Computed values

CrV$_4$TaO$_{12}$ [Cmmm] was studied in r2SCAN meta-GGA, where its magnetization M equals 0.39 μB/atom.
Within r2SCAN meta-GGA, MgCd4ZnTe6 [Cm] (-0.5% biaxial strain in the (001) plane) is found to have a m$_e$* of 0.11 m0.
Tl₂LiSbI₆ [Fm3̄m, No. 225] (on the lattice of Cs2LiSbI6) was studied in DFT (PBEsol), where its m$_e$* equals 0.35 m0.
Within r2SCAN meta-GGA, K$_2$TaNbO$_6$ [Pmm2] is found to have an E$_{form}$ of -2.89 eV/atom.
Within r2SCAN meta-GGA, SiSn [Fm$\bar{3}$m] is found to have a density ρ of 5.502 g/cm^3, a mean nearest-neighbor separation of 2.808 Å, a cell length a of 5.617 Å and a shortest interatomic distance involving Sn of 2.808 Å.
Ba$_2$ZrSnO$_6$ [Fm$\bar{3}$m] (at a pressure of 6 GPa) was studied in DFT (PBEsol), where its volume per atom equals 13.8 Å³ per atom.
Within revTPSS, TiV$_2$NbSi$_8$ [Pmm2] is found to have a density of states within about 0.4 eV of the Fermi energy of 0.507 states/eV per atom.
TiS$_2$ (titanium disulfide) [P$\bar{3}$m1] (under uniaxial strain of -2.4% in the [1$\bar{1}$00] direction) was studied in PBE+D3(BJ), where its cell length a equals 3.303 Å, its cell parameter along the c axis equals 5.543 Å, its density ρ equals 3.500 g/cm^3, its mean nearest-neighbor separation equals 2.390 Å, its shortest S–neighbor distance in the first coordination shell equals 2.390 Å and its longest S–X distance (X = first-shell neighbor) equals 2.408 Å. Experimentally, unstrained TiS2 (1T, P-3m1) has a = 3.4, c = 5.7 Å. Experimentally, unstrained TiS2 (hexagonal, P-3m1) has a density of 3.22 g/cm³.
Within DFT (PBEsol), MoWO$_6$ [P4mm] (under biaxial strain of -1.2% in the (110) plane) is found to have a cell length a of 5.278 Å, a cell parameter along the c axis of 3.916 Å, a density ρ of 5.721 g/cm^3, a shortest Mo–neighbor distance in the first coordination shell of 1.717 Å and an ε$_{zz}$ (z normal to the (110) plane) of 0.216 %.
SbAlO$_3$ [P4mm] was studied in HSE06@PBE, where its computed electronic band gap equals 2.16 eV.
Within PBE+D3(BJ), BiSbSe3 [R3m] (-0.5% biaxial strain in the (0001) plane) is found to have a cell length a of 4.065 Å, a cell parameter along the c axis of 28.39 Å, a density ρ of 6.961 g/cm^3, a mean nearest-neighbor separation of 2.860 Å, a shortest Bi–neighbor distance in the first coordination shell of 2.853 Å and a longest Bi–X distance (X = first-shell neighbor) of 3.054 Å.
Within PBE+SOC, Hf4ZrC2N3 [Imm2] (+1% biaxial strain in the (001) plane, other dimensions held) is found to have a density of states within about 0.2 eV of the Fermi energy of 0.271 states/eV per atom.
Within DFT (PBE), GaVC2 [R3m] (remark: doubtful) is found to have an E$_{form}$ of 0.40 eV/atom.
Within DFT (PBEsol), Ga$_2$AlP$_2$Sb [P3m1] is found to have a volume per atom of 22.9 Å³ per atom.
Within DFT (PBEsol), TiTaW$_2$N$_4$ [P2/m] (at a pressure of 2.5 GPa) is found to have a density of states within about 0.2 eV of the Fermi energy of 0.524 states/eV per atom.
Within DFT (PBE), BaSrZr$_2$O$_6$ [P4/mmm] is found to have a m$_e$* of 0.51 m0.
Within DFT (PBEsol), C15 ZrZn$_2$ [Fd$\bar{3}$m] is found to have a cell length a of 7.266 Å, a density ρ of 7.687 g/cm^3, a mean nearest-neighbor separation of 2.717 Å, a shortest Zr–neighbor distance in the first coordination shell of 3.012 Å and a longest Zr–X distance (X = first-shell neighbor) of 3.146 Å. In experiments on it, a = 7.394 Å (MgCu2 type (C15)) and the density is 7.16 g/cm³ (cubic).
WMo [Pmm2] (+2.4% uniaxial strain along [010]) was studied in PET-OMAD-S (machine-learned potential), where its volume per atom equals 15.7 Å³ per atom.
Within DFT (PBE), Li$_2$InFeSe$_4$ [F222] is found to have a density ρ of 4.976 g/cm^3, a mean nearest-neighbor separation of 2.611 Å, a cell length a of 7.766 Å, a unit-cell parameter b of 7.769 Å, a cell parameter along the c axis of 11.07 Å and a mean first-shell distance ⟨R⟩ for the Se site of 2.730 Å.
ScIrSi$_3$ [I4mm] was studied in DFT (PBEsol), where its E$_{form}$ equals -0.68 eV/atom.
cubic strontium zirconate was studied in DFT (PBEsol), where its Poisson's ratio (Voigt–Reuss–Hill average) equals 0.257, its longitudinal wave speed c$_L$ in a polycrystal equals 7.379 km s⁻¹, its polycrystalline transverse sound velocity equals 4.222 km s⁻¹ and its θ$_D$ from elastic constants equals 579.0 K. In the lab, SrZrO3 (Pnma) shows a Poisson's ratio of 0.25.
AlGaN$_2$ [P4/mmm] (lattice parameters set to ScGaN$_2$ values) was studied in PET-OMat-S (machine-learned potential), where its C44 equals 189.4 GPa.
InP (indium phosphide) was studied in PET-OMat-S+D3(BJ) (machine-learned potential), where its volume per atom equals 25.6 Å³ per atom. When it is measured, the volume is 25.27 Å³/atom (diffraction).
Co$_2$PdPtNi$_2$ [P3m1] (under uniaxial strain of -0.8% in the [0001] direction) was studied in DFT (PBEsol), where its strain averaged over the two transverse directions equals 0.198 %.
Within DFT-LDA, cubic CeRu₄P₁₂ [Im3̄] (remark: doubtful: the gap is so narrow that the bands may be crossed or inverted) is found to have a computed electronic band gap of 0.02 eV. As measured, it has a band gap of 0.08 eV (filled skutterudite, NMR).
Within DFT (PBE), GaAs (gallium arsenide) (under biaxial strain of -3% in the (001) plane) (remark: without LO-TO splitting) is found to have a highest optical phonon frequency at Γ of 269 cm⁻¹. As measured, unstrained GaAs (F-43m) has a highest zone-centre phonon of 268.2 cm⁻¹ (far-infrared ellipsometry).
Within SevenNet-l3i5 (machine-learned potential), L12 scandium trialuminide is found to have a longitudinal wave speed c$_L$ in a polycrystal of 6.605 km s⁻¹, a polycrystalline transverse sound velocity of 3.431 km s⁻¹ and a θ$_D$ from elastic constants of 440.8 K.
ReRu [R$\bar{3}$m] was studied in LAK (remark: doubtful: it includes the strain energy of another functional's geometry), where its total-energy difference E − E_P$\bar{3}$m1 equals 96.19 meV/atom.
Mn$_4$HgPb [P$\bar{6}$m2] (under biaxial strain of +2.4% in the (10$\bar{1}$0) plane) was studied in revTPSS, where its magnetization M equals 0.05 μB/atom.
CdSn$_2$CuO$_4$ [P4mm] (at a pressure of 2 GPa) was studied in rev-vdW-DF2, where its volume per atom equals 15.4 Å³ per atom.
Within DFT (PBEsol), Zn2SSe [P-4m2] (-2.4% biaxial strain in the (001) plane) is found to have a cell length a of 3.794 Å, a cell parameter along the c axis of 5.653 Å, a density ρ of 4.933 g/cm^3, a mean nearest-neighbor separation of 2.344 Å, a shortest Se–neighbor distance in the first coordination shell of 2.411 Å and a longest Se–X distance (X = first-shell neighbor) of 2.411 Å.
Within DFT (PBE), HFeS$_2$ [Cmcm] (at a pressure of 6 GPa) (remark: doubtful) is found to have a volume per atom of 13.2 Å³ per atom.